First-principles data

crystal  space group  case  experiment  method  remark  result
chalcostibite CuSbS2  -  -  optical gap = 1.5 eV (surface oxidised to antimony oxide, optical measurements)  HSE06  -  theoretical band gap 1.7 eV
L12 ScAl3  -  neutral N at an interstitial site (N_{i}), 32-atom host supercell  -  PBE  -  density of states within about 0.4 eV of the Fermi level 0.355 states/eV per atom
Ge7Si  R3  B replacing Si (BSi), 1 of 4 replaced  -  AM05  -  density of states within about 0.4 eV of the Fermi level 0.167 states/eV per atom
alpha-quartz BeF2(0001) slab  -  5.3 Å thick  -  PBE+D3  doubtful: it includes the strain energy of another functional's geometry  surface energy 0.9 J/m2
rhombohedral As  -  atomically thin sheet, number of layers: 1  bulk As (Cmce): band gap = 0.29 eV (quoted from a scanning tunnelling study)  LDA  -  theoretical smallest direct gap 2.064 eV
Zn2SeS(100) slab  Pmn21  7.8 Å thick  -  HSE06  -  theoretical band gap 3.6 eV
Au3Ag  R-3m  neutral Au vacancy (site 4 of 4), 32-atom cell, Au-rich  -  LDA  doubtful: it includes the strain energy of another functional's geometry  formation energy 0.6 eV
AlSb(110) slab  -  6.6 Å thick  electron affinity = 3.65 eV (single crystal, (110) face, photoelectric threshold minus gap)  PBE  -  electron affinity 4.9 eV
SnSiO4  C2  -  -  SevenNet-l3i5+D3(BJ) (machine-learned potential)  -  shear modulus (Hill average) 11.86 GPa; Young's modulus (Hill average) 29.52 GPa; highest zone-centre vibration of the computed cell 1108 cm⁻¹; Poisson's ratio (Hill average) 0.244; longitudinal speed of sound in a polycrystal 3.230 km/s; transverse speed of sound in a polycrystal 1.878 km/s
Cs3KPt2C4  P3m1  -  -  PBE  doubtful  mean electronic relative permittivity 6.616
Al3P2As(010) slab  Imm2  11.8 Å thick  -  PBEsol  -  electron affinity 4.5 eV
SnGeSe2S2  C2  -  -  PET-OMat-S (machine-learned potential)  -  volume 30 Å³/atom
WAl5  P6322  -  -  PBE  -  volume 15 Å³/atom
NbSb5O6  I4/mmm  -  -  MACE-MPA-0 (machine-learned potential)  -  formation energy -1.0 eV/atom
baddeleyite-type NbNO(010) slab  -  5.0 Å thick  NbNO (P21/c): band gap = 2.1 eV (film)  HSE06@PBE  -  theoretical smallest direct gap 2.027 eV
AuCu2Al(110) slab  Pmmm  8.8 Å thick  -  vdW-DF2  -  work function 4.7 eV